DFT results

According to RPBE, the S-doped Σ13 (431)[-111] symmetric tilt GB in fcc Cu (areal solute density 1.02 atoms/nm²) (remark: the same calculation in r2SCAN missed its lab check) has a segregation energy from its most stable site in bulk Cu (negative if bound) (most stable site) of -0.93 eV. At the PBEsol level, perovskite-phase SrTiO3 ((110) film clamped to the lattice of CaRuO3, space group Imm2, pseudocubic axes a ≤ b, single domain at 0 K and fixed strain) (remark: the same calculation in r2SCAN+rVV10 missed its lab check; functionals disagree on whether it's polar; seems to include a switch that may be irreversible; the cell is polar, so this may be a frozen ferroelectric's response; r2SCAN+rVV10 missed a lab check of how strain shifts anatase's soft mode; omits the quantum motion that keeps real SrTiO3 non-polar) shows a polarization induced by 1 MV/cm (normal to the film, in the softer sense) of 35.48 μC/cm² and an energy density stored at 1 MV/cm (normal to the film, in the softer sense) of 4.85 J/cm³. According to RPBE on r2SCAN+rVV10 geometries, single K atom on suspended single-layer 1T-ZrS2 with one V_S in the top face (remark: the same calculation in r2SCAN+rVV10 missed its lab check) has a binding energy (at its deepest site, against the free atom, positive if bound) of 2.41 eV, an energy relative to the free atom (at the transition state for passing through) of 1.57 eV, an energy relative to an adatom on the pristine sheet (at its deepest site) of 0.14 eV and an energy relative to an adatom on the pristine sheet (at the transition state for passing through) of 4.11 eV. At the PBEsol (partly with r2SCAN force constants) + T-matrix and Boltzmann transport level, the Ta(Al) defect in zinc-blende aluminum phosphide (F-43m) (charge state 0, 2 unpaired spins, defect concentration 1e20 cm⁻³) (remark: the same calculation in r2SCAN missed its lab check; leaves out scattering by the defect's spin or reorientation) shows a mean phonon-defect scattering rate (1 THz) of 2.4 ns⁻¹, a mean phonon-defect scattering rate (1.5 THz) of 38 ns⁻¹, a mean phonon-defect scattering rate (2 THz) of 520 ns⁻¹, a mean phonon-defect scattering rate (3 THz) of 82 ns⁻¹, a mean phonon-defect scattering rate (4 THz) of 91 ns⁻¹ and a mean phonon-defect scattering rate (6 THz) of 67 ns⁻¹. According to detailed balance with unit sticking on RPBE//rev-vdW-DF2, AlH2(Me-amd) adsorbed on Al-terminated RuAl(100) (Me-amd: N,N'-dimethylacetamidinate) (remark: the same calculation in rev-vdW-DF2 missed its lab check on binding energies) has a log10 of the desorption rate constant in s⁻¹ (200 °C) of 6.8, a log10 of the desorption rate constant in s⁻¹ (300 °C) of 9.1 and a log10 of the desorption rate constant in s⁻¹ (400 °C) of 10.7. At the r2SCAN level, Cl substitution for Ni at the Σ11 (113)[1-10] symmetric tilt GB in fluorite NiSi2 (one solute per 0.72 nm² of GB, occupying the most loosely packed Ni site) (remark: not checked against measurements; the solute relaxes over 1 Å off that site) shows a segregation energy from a substitutional site in bulk NiSi2 (negative if bound) of -1.90 eV. At the r2SCAN level, O vacancy decorated with 2 F atoms near the amorphous HfO2/amorphous InGa3Zn2O8 interface (2.5 Å from interface 1 on the amorphous InGa3Zn2O8 side) (remark: one site in one model; not checked against measurements) shows a binding energy (positive if bound) relative to 2 free F atoms (charge 0 before and after) of 9.15 eV. According to B2GP-PLYP-D3(BJ)//ωB97X-D3(BJ), the reaction AlOF(g) + e⁻ → AlF⁺(g) + O(g) + 2e⁻ (remark: not checked against measurements) has a thermochemical threshold energy at 0 K of 13.76 eV. According to r2SCAN, a Si DB with three O nearest neighbours near the interface of SiO2/4H-SiC, polar faces (4.6 Å into the amorphous SiO2 from interface 1, the Si face, (0001), of 4H-SiC against SiO2, total charge 0, reaction: Si• + HF → Si-F + H) (remark: one path at one site in one model; the released atom ends up bonded, not free; an end point may not be fully relaxed; more than one step, with one saddle converged; not checked against measurements) has an energy of the transition state relative to the neutral dangling bond alone and HF in the gas of 0.60 eV. According to PBE0-D3(BJ)//ωB97X-D3(BJ), the gas-phase dissociative electron attachment e⁻ + GaMe2(Me-amd) → GaMe(Me-amd)⁻ + CH3 (Me-amd: N,N'-dimethylacetamidinato) (remark: not checked against measurements) has a thermochemical threshold energy at 0 K of 2.48 eV. At the r2SCAN-D4//ωB97X-D3(BJ) level, the gas-phase dissociation AlMe(iPr) → AlMe + iPr (remark: not checked against measurements) shows a bond dissociation energy at 0 K of 1.49 eV. At the HISS level, the Pt(Ga) defect in IGZO (InGaZnO4) (P2/m) (cation-ordered structure, total magnetic moment 0 μB for q = +1 and 1 μB for q = 0) (remark: a lower electronic state was found; such values missed their lab check) shows a vertical emission energy if radiative (electron capture at charge +1) of 1.08 eV, a vertical photoionization energy (electron release from charge 0) of 3.58 eV, a vertical emission energy if radiative (hole capture at charge 0) of 0.46 eV and a vertical photoionization energy (hole release from charge +1) of 2.96 eV. At the r2SCAN level, L12 Al3Lu (Pm-3m) shows a lattice constant a of 4.160 Å. In experiments on it, a = 4.186 Å. According to r2SCAN, an O atom (bonded to 2 Ga and 1 Zn; 3.48 Å from the defect) at an O vacancy (charge +2; the missing O was bonded to 2 Ga and 2 Zn; nearest metals Ga at 1.8 Å, Ga at 2.4 Å, Zn at 2.5 Å, Zn at 2.8 Å and Zn at 2.8 Å) in amorphous ternary oxide containing gallium and zinc in a mole ratio of 1 to 1 (remark: such values missed their lab check; a learned potential made the glass; includes a lasting rearrangement of the glass) has a quadrupole coupling C_Q of ¹⁷O of 4.39 MHz and a field-gradient asymmetry η of 0.46. At the ωB97X-D3(BJ) level, the protolytic cleavage of a ligand from TiF4 by (CH3)2NNH2 yielding Ti(CH3N(CH3)NH)F3 and HF in the gas phase shows a reaction entropy at 298 K and 1 bar of -16.0 J/(mol K) and a zero-point contribution to the reaction enthalpy of -10.0 kJ/mol. At the RPBE//r2SCAN+rVV10 level, the reaction Hf* + 4 F* + 3 SiCl4(g) → Hf vacancy + HfFCl3(g) + 3 SiFCl3(g) at a top Hf atom (originally bonded to 6 F) on amorphous form of HfOF2 (1.39 nm² supercell) (remark: r2SCAN+rVV10 missed its lab check on which materials etch; one site of one small amorphous model) shows an overall reaction energy per atom removed of 0.04 eV. According to PBEsol ΔSCF on r2SCAN+rVV10 geometries, a Zr atom (bonded to 3 N and 5 C, and to O of the surface) of intact adsorbed ZrCp(NMe2)3 on bare MgO(100) (coverage 0.71 per nm²) (remark: not checked against measurements; a bond of the surface opens; less sure for a transition metal in a compound) has a core-level Zr 3d5/2 binding-energy shift (relative to Zr bonded to 3 N and 5 C in gaseous ZrCp(NMe2)3) of 0.11 eV. According to PBE0-D3(BJ)//ωB97X-D3(BJ), the reaction WCl3(g) + e⁻ → WCl2⁺(g) + Cl⁻(g) + e⁻ (remark: not checked against measurements) has a thermochemical threshold energy at 0 K of 8.93 eV. According to r2SCAN+rVV10//rev-vdW-DF2, AlCl_ads + H_ads → Al_ads + HCl_ads on the (111) surface of iridium (remark: this method puts whole depositions too far uphill) has a reaction energy (each species adsorbed separately) of 2.35 eV. At the r2SCAN ΔSCF on HSE06 geometries level, a Si atom (bonded to 1 O at 1.65 Å and 3 N at 1.75 to 1.80 Å; 3.9 Å into the amorphous Si2N2O from the interface) in a stack of Si2N2O on Si(001) (remark: atoms' shifts narrowly missed their lab check; one small model of the interface; the frozen core made Si's shifts 12% too large in test molecules; includes this model's interface dipole) shows a core-level Si 2p binding-energy shift (relative to the mean line inside the Si) of 3.59 eV. At the PBEsol ΔSCF on r2SCAN+rVV10 geometries level, a surface W atom (bonded to 10 W, and to 2 C of the adsorbate; 0.1 Å above the adsorbate-free surface's top heavy atom; one of 2 alike) beside intact adsorbed benzene on bare W(110) (coverage 0.88 per nm²) (remark: its lab check passed, but had no case like this) shows a core-level W 4f7/2 binding energy (from the Fermi level, calibrated to one measured line) of 31.23 eV and a core-level W 4f7/2 binding-energy shift (relative to the substrate's own line) of -0.16 eV. According to ωB97M-V//ωB97X-D3(BJ), gaseous MoMeF4⁻ (anion of: tetrafluoro(methyl)molybdenum) has a ground-state spin multiplicity of 3. At the rev-vdW-DF2//r2SCAN+rVV10 level, gaseous GaBr3 (remark: only r2SCAN+rVV10 has a lab check's verdict) shows a dimerisation energy (per dimer, negative if bound) of -0.80 eV. At the PBEsol on r2SCAN geometries level, Ni migration by the vacancy mechanism in WSi2 (I4/mmm) (on Si's site, paired with a vacancy of Si) (remark: not checked against measurements; may not be converged with the cell's size; a lower, disordered structure isn't counted) shows a solute-vacancy binding energy (positive if they attract) of -0.38 eV.